Computed values

Within DFT (LDA), tetragonal ordered Na0.5Li0.5Cl (P4/mmm) is found to have a cell volume per atom of 18.3 Å³ per atom.
rhombohedral Hf3Si3N8 (R3) (uniaxial strain ∥ [1-100]: +0.5%) was studied in CHGNet 0.3.0 (machine-learned potential), where its cell volume per atom equals 12.0 Å³ per atom.
Within PBE+D3(BJ), trigonal MgSiN2 (P3m1) is found to have a cell volume per atom of 10.8 Å³ per atom.
Within DFT-PBE, hexagonal Sb2CO (P-6m2) (at 15 GPa) is found to have a cell volume per atom of 14.5 Å³ per atom.
tetragonal La2AgAl (P4/mmm) (at 6 GPa) was studied in PET-OMAD-S (machine-learned potential) (remark: doubtful: it relaxed to a cell whose proportions differ from the given one's by over 8%), where its cell volume per atom equals 23.1 Å³ per atom.
Within PET-OMat-S (machine-learned potential), hexagonal-diamond Ge (P63/mmc) (-2% biaxial strain parallel to (0001)) is found to have a cell volume per atom of 23.1 Å³ per atom. In experiments on unstrained Ge (Fd-3m), the volume is 22.64 Å³/atom (298 K, diffraction).
Within SevenNet-0+D3(BJ) (machine-learned potential), SnSSe (P3m1) (+0.8% biaxial strain in the (0001) plane) is found to have a cell volume per atom of 23.7 Å³ per atom.
Within SevenNet-0 (machine-learned potential), monoclinic ZrTa3Si4 (Pm) (at 2 GPa) is found to have a cell volume per atom of 15.7 Å³ per atom.
wurtzite GaSb (P63mc) (uniaxial strain ∥ [11-20]: -1.2%) was studied in DFT-PBEsol, where its cell volume per atom equals 28.3 Å³ per atom.
Within PET-MAD-S 1.6 (machine-learned potential), rhombohedral HgZnSTe (R3m) (at 2 GPa) is found to have a cell volume per atom of 26.2 Å³ per atom.
hexagonal LuOs3B2 (P6/mmm) (-1.6% biaxial strain parallel to (10-10)) was studied in PET-MAD-S 1.6 (machine-learned potential), where its cell volume per atom equals 12.9 Å³ per atom. When unstrained LuOs3B2 (P6/mmm) is measured, the volume is 13.16 Å³/atom (diffraction).
Within PET-OMat-S (machine-learned potential), Cd5MgS5Se (P31m) is found to have a cell volume per atom of 26.2 Å³ per atom.
Within DFT-PBE, orthorhombic BaCa2Bi2 (Cmc21) is found to have a cell volume per atom of 38.7 Å³ per atom.
Within AM05, cubic SrHF (F-43m) (+1.5% biaxial strain parallel to (001)) is found to have a cell volume per atom of 16.6 Å³ per atom.
monoclinic CaMn4O7 (C2/c) was studied in PBE+U, where its cell volume per atom equals 15.0 Å³ per atom.
hexagonal SiC (P-6m2) (uniaxial strain ∥ [1-100]: -2%) was studied in r²SCAN+rVV10, where its cell volume per atom equals 13.8 Å³ per atom. As measured, unstrained SiC (R3m) has a volume of 10.35 Å³/atom (diffraction).
Within DFT-PBEsol, FeSi-type RuGe is found to have a cell volume per atom of 14.1 Å³ per atom.
Within PET-OMAD-S (machine-learned potential), trigonal ordered Mg0.25Zn0.75O (P3m1) (-2.4% biaxial strain parallel to (0001)) is found to have a cell volume per atom of 11.5 Å³ per atom.
wurtzite InN (P63mc) (+0.75% biaxial strain parallel to (0001)) was studied in GFN1-xTB (tight binding), where its cell volume per atom equals 17.6 Å³ per atom. In the lab, unstrained InN (P63mc) shows a volume of 15.39 Å³/atom (diffraction).
Within r²SCAN+D3(BJ), orthorhombic Ba2SnO4 (Pnma) (at 6 GPa) is found to have a cell volume per atom of 17.1 Å³ per atom. Experiment gives Ba2SnO4 (I4/mmm) at ambient pressure a volume of 16.17 Å³/atom (diffraction).
WMoSi4 (P2) (+3% uniaxial strain along [100]) was studied in PET-OMat-S+D3(BJ) (machine-learned potential), where its cell volume per atom equals 13.4 Å³ per atom.
PbSn9 (C2) was studied in DFT-PBEsol, where its cell volume per atom equals 27.3 Å³ per atom.
orthorhombic In2GaP3 (Imm2) (uniaxial strain ∥ [001]: -2.4%) was studied in PET-OMat-S (machine-learned potential), where its cell volume per atom equals 24.3 Å³ per atom.
cubic Ag3Pt (Pm-3m) (+2.25% biaxial strain parallel to (001)) was studied in DFT-r2SCAN, where its cell volume per atom equals 16.8 Å³ per atom.
ZrTaTi2Si4 (Pmmm) was studied in optB86b-vdW, where its cell volume per atom equals 15.7 Å³ per atom.
Within EAM (force field), tetragonal Ta3Mo (P4/mmm) (-2.25% biaxial strain parallel to (001)) is found to have a cell volume per atom of 17.0 Å³ per atom.
Within DFT-PBEsol, cubic Al4Sb3N (P-43m) is found to have a cell volume per atom of 22.9 Å³ per atom.
cubic Mo6PtAl (Pm-3) (uniaxial strain ∥ [111]: +1.5%) was studied in EAM (force field), where its cell volume per atom equals 16.3 Å³ per atom.
Ruddlesden-Popper Sr3Mo2O7 (I4/mmm) was studied in PET-OMat-S (machine-learned potential), where its cell volume per atom equals 14.3 Å³ per atom.
SrTiO3 (Amm2) (+3% uniaxial strain along [001]) was studied in DFT-PBEsol, where its cell volume per atom equals 12.1 Å³ per atom. Measurements on unstrained SrTiO3 (Pm-3m) find a volume of 11.85 Å³/atom (diffraction).
Within PBE+D3(BJ), orthorhombic LuLaTe6 (Amm2) (uniaxial strain ∥ [100]: +2.4%) is found to have a cell volume per atom of 29.9 Å³ per atom.
cubic HgTe (F-43m) was studied in DFT-PBEsol, where its cell volume per atom equals 34.6 Å³ per atom. As measured, it has a volume of 33.50 Å³/atom (diffraction).